{"compound": "Ag₃CuAu₂Sn₂", "space_group": "Pm", "method": "PET-OMat-S (machine-learned potential)", "K0 [GPa]": 75}
{"compound": "Ba3VMnO8", "space_group": "R3m", "system": "on the lattice of Sr3VMnO8", "method": "PBEsol", "average nearest-neighbour interatomic distance [angstrom]": 1.866, "mean first-shell distance ⟨R⟩ for the Ba site [angstrom]": 2.692}
{"compound": "NaLiTa₂O₆", "space_group": "Fm3̄m", "system": "external pressure of 2.5 GPa", "method": "SevenNet-0+D3(BJ) (machine-learned potential)", "V/N [Å3/atom]": 12}
{"compound": "WMoS₄", "space_group": "Pm", "system": "-0.5% equibiaxial strain in (001)", "method": "GW (G0W0 from PBE)", "calculated Eg^dir [eV]": 1.988, "experiment": "unstrained Mo0.5W0.5S2 (alloy, 2H, P63/mmc): smallest direct gap = 1.94 eV (80 K, reflectance spectroscopy)"}
{"compound": "SbAl₅PAs₅", "space_group": "Cm", "method": "r2SCAN+D4", "E_f [eV/atom]": -0.4}
{"compound": "MoReSe₂Te₂", "space_group": "P3m1", "method": "rev-vdW-DF2", "V/N [Å3/atom]": 23}
{"compound": "Zr₄CBi₄", "space_group": "I4/mmm", "method": "PET-OMAD-S (machine-learned potential)", "C11 [GPa]": 81.28, "C12 [GPa]": 44.33, "C13 [GPa]": 51.33, "C33 [GPa]": 118.6, "C44 [GPa]": -5.09}
{"compound": "RbNaSe", "space_group": "F4̄3m", "method": "SevenNet-l3i5 (machine-learned potential)", "V/N [Å3/atom]": 36}
{"compound": "nickel monosilicide", "space_group": "Pmmn", "method": "r2SCAN", "E_f [eV/atom]": -0.4, "experiment": "NiSi (Pnma): formation enthalpy = -20.5 kcal/mol, or -0.444 eV/atom (298 K, listed as formation energy)"}
{"compound": "Pt₃CoSi₄", "space_group": "P2₁/m", "system": "+2% equibiaxial strain in (010)", "method": "PBEsol", "DOS within ~0.4 eV of EF [states/eV per atom]": 0.269, "energy relative to the unstrained structure [meV atom⁻¹]": 8.837, "average in-plane stress (σxx + σyy)/2 (tensile > 0) [GPa]": 4.878}
{"compound": "CoPdSi2", "space_group": "P21", "system": "+1.6% biaxial strain in the (001) plane", "method": "PBE", "V/N [Å3/atom]": 13}
{"compound": "AlB₃P₄", "space_group": "P6̄m2", "method": "r2SCAN+rVV10", "E_f [eV/atom]": 0.3}
{"compound": "Fe₃PtPd", "space_group": "P4mm", "system": "same cell size and shape as Fe₃PtNi", "method": "PBEsol", "net magnetization [μ_B/atom]": 1.6}
{"compound": "GeBiGa₃Te₇", "space_group": "P3m1", "method": "rVV10", "volumetric mass density [g cm⁻³]": 6.370, "average nearest-neighbour interatomic distance [angstrom]": 2.920, "lattice constant a [angstrom]": 4.223, "lattice constant c [angstrom]": 23.36, "average of the 6 shortest interatomic distances from the Ga site [angstrom]": 2.969}
{"compound": "lanthanum copper oxyselenide", "space_group": "P4/nmm", "method": "r2SCAN+D3(BJ)", "V/N [Å3/atom]": 18, "experiment": "volume = 18.19 Å³/atom (diffraction)"}
{"compound": "Ge₃Si₃N₈", "space_group": "C2", "system": "-3% equibiaxial strain in (100)", "method": "PBEsol", "conduction-band effective mass [mₑ]": 0.44}
{"compound": "Hf₃Nb₅N₈", "space_group": "Fmm2", "system": "-3% equibiaxial strain in (001)", "method": "MACE-MPA-0 (machine-learned potential)", "V/N [Å3/atom]": 11}
{"compound": "zinc blende gallium arsenide", "method": "GW (G0W0 from PBE)", "calculated Eg^dir [eV]": 0.996, "experiment": "band gap = 1.43 eV (zincblende)"}
{"compound": "ZrMoGeSi₃", "space_group": "Amm2", "method": "PBE", "E_f [eV/atom]": -0.3}
{"compound": "GaAl₄Sb₅", "space_group": "Imm2", "method": "LDA", "calculated Eg^dir [eV]": 1.196, "experiment": "Al0.8Ga0.2Sb (alloy, F-43m): band gap = 1.49 eV (300 K, cast ingot, p-type 8.6e17 to 2.8e18 cm-3, optical)"}
{"compound": "GeSi₄", "space_group": "R3̄m", "system": "-1% equibiaxial strain in (0001)", "method": "PET-OMat-S (machine-learned potential)", "V/N [Å3/atom]": 21}
{"compound": "Cr3Mn3Ag4O12", "space_group": "F222", "method": "r2SCAN", "largest on-site spin moment [μ_B]": 4.170}
{"compound": "InAl₃P₄", "space_group": "R3m", "system": "+1.5% equibiaxial strain in (101̄0), other strain components zero", "method": "PBE", "hole effective mass (harmonic mean over directions) [mₑ]": 0.337, "energy relative to the unstrained structure [meV atom⁻¹]": 5.509, "average in-plane stress (σxx + σyy)/2 (tensile > 0) [GPa]": 2.601}
{"compound": "Zn₂TiSnO₆", "space_group": "R3", "system": "[0001] axis strained uniaxially by +1%", "method": "PBEsol", "conduction-band effective mass [mₑ]": 1.28}
{"compound": "SnSSe", "space_group": "P3̄m1", "system": "+1.5% equibiaxial strain in (0001), other strain components zero", "method": "GW (G0W0 from PBE)", "calculated Eg^dir [eV]": 1.570}
{"compound": "TaNb4N5", "space_group": "P-6m2", "system": "+1% biaxial strain in the (0001) plane", "method": "PET-OMat-S (machine-learned potential)", "energy relative to the unstrained structure [meV atom⁻¹]": 4.788, "average in-plane stress (σxx + σyy)/2 (tensile > 0) [GPa]": 6.815}
{"compound": "WMoSe₂Te₂", "space_group": "Cm", "system": "[010] axis strained uniaxially by +1.2%", "method": "rev-vdW-DF2", "V/N [Å3/atom]": 23}
{"compound": "AgInSn", "space_group": "F4̄3m", "method": "PBEsol", "DOS within ~0.2 eV of EF [states/eV per atom]": 0.310, "mean carrier speed at the Fermi energy [10⁵ m/s]": 9.734, "C11 [GPa]": 50.96, "C12 [GPa]": 54.76, "C44 [GPa]": -4.31}
{"compound": "Ga₂Sb₄Te₉", "system": "freestanding sheet", "method": "r2SCAN", "E_vac − E_VBM [eV]": 5.0}
{"compound": "HfSi₃O₈", "space_group": "C2/m", "method": "HSE06@PBE", "calculated band-gap energy [eV]": 5.5}
{"compound": "ScBiFe₂O₆", "space_group": "R3", "method": "MACE-MPA-0 (machine-learned potential)", "V/N [Å3/atom]": 12}
{"compound": "BaPbZr₂O₆", "space_group": "P4/mmm", "system": "[110] axis strained uniaxially by +1.5%", "method": "PBEsol", "conduction-band effective mass [mₑ]": 0.46}